formula & space group & functional & remark & result & measured \\
\hline
LiLaTc2O6 & R3 & hybrid DFT (HSE06) & - & largest atomic moment 1.60 μB; magnetisation 0.00 T; lead of parallel spins over the best other order -238 meV per magnetic atom & - \\
Mo$_3$Cr$_3$N$_5$ & Cm, monoclinic & DFT (r2SCAN) & - & largest atomic moment 2.31 μB; magnetisation 0.00 T; size of the spin polarisation at Fermi level 0.00 %; lead of parallel spins over the best other order -187.3 meV per magnetic atom & - \\
AgMo$_2$O$_{13}$P$_3$ & P2$_1$/c, monoclinic & r2SCAN+U & - & largest atomic moment 0.43 μB; magnetisation 0.00 T; lead of parallel spins over the best other order -5 meV per magnetic atom & - \\
MoLu$_2$O$_5$ & I4/m, tetragonal & DFT (r2SCAN) & - & largest atomic moment 0.32 μB; magnetisation 0.00 T; lead of parallel spins over the best other order -27.1 meV per magnetic atom & - \\
MnPdBe & P4/mmm & DFT (r2SCAN) & - & largest atomic moment 3.72 μB; magnetisation 0.00 T; size of the spin polarisation at Fermi level 0.00 %; lead of parallel spins over the best other order -26 meV per magnetic atom & - \\
ordered MnSn$_{0.5}$Si$_{0.5}$O$_3$ & I4$_1$/acd, tetragonal & r2SCAN+U+rVV10 & the magnetic order is undecided & largest atomic moment 4.35 μB; magnetisation 0.00 T; lead of parallel spins over the best other order -14 meV per magnetic atom & - \\
NbNi$_3$O$_6$ & R$\bar{3}$, rhombohedral & r2SCAN+U & the magnetic order is undecided & largest atomic moment 1.68 μB; magnetisation 0.23 T; lead of parallel spins over the best other order -3 meV per magnetic atom & - \\
Zr$_4$BaSi$_2$ & P$\bar{1}$, triclinic & DFT (r2SCAN) & the magnetic order is undecided & largest atomic moment 0.29 μB; magnetisation 0.00 T; size of the spin polarisation at Fermi level 1 % & - \\
Tc$_3$HfCu$_3$CaO$_{12}$ & P2$_1$/m, monoclinic & r2SCAN+U & - & largest atomic moment 1.61 μB; magnetisation 0.16 T & - \\
Pt2SnVSe6 & Pm & r2SCAN+rVV10 & the magnetic order is undecided & largest atomic moment 1.59 μB; magnetisation 0.07 T; size of the spin polarisation at Fermi level 39 %; lead of parallel spins over the best other order 0.0 meV per magnetic atom & - \\
Ni$_2$SiS$_4$ & Fd$\bar{3}$m, cubic & DFT (r2SCAN) & - & largest atomic moment 1.36 μB; magnetisation 0.00 T; lead of parallel spins over the best other order -52 meV per magnetic atom & - \\
FeOF & P63/mmc & r2SCAN+U & - & largest atomic moment 3.84 μB; magnetisation 0.00 T; lead of parallel spins over the best other order -267 meV per magnetic atom & FeOF (P42/mnm): ordered moment = 4.8 μB (for Fe, 4.2 K) \\
CaTi4O8 & P-1 & r2SCAN+U & - & largest atomic moment 0.65 μB; magnetisation 0.00 T; lead of parallel spins over the best other order -3 meV per magnetic atom & - \\
BaMnSc2S5 & Pnma & DFT (r2SCAN) & - & largest atomic moment 4.02 μB; magnetisation 0.00 T; lead of parallel spins over the best other order -77 meV per magnetic atom & - \\
Sr2Co2O5 & Pnma & r2SCAN+U & - & largest atomic moment 2.83 μB; magnetisation 0.00 T; lead of parallel spins over the best other order -170 meV per magnetic atom & SrCoO2.5 (Ima2): ordered moment = 3.12 μB (for Co, give or take 0.13, the larger of two, on the octahedral site, at 10 K, by neutron diffraction, on a powder) \\
SnGd$_2$O$_5$ & Pnma, orthorhombic & r2SCAN+rVV10 & the magnetic order is undecided & largest atomic moment 6.87 μB; magnetisation 0.00 T; lead of parallel spins over the best other order -2 meV per magnetic atom & - \\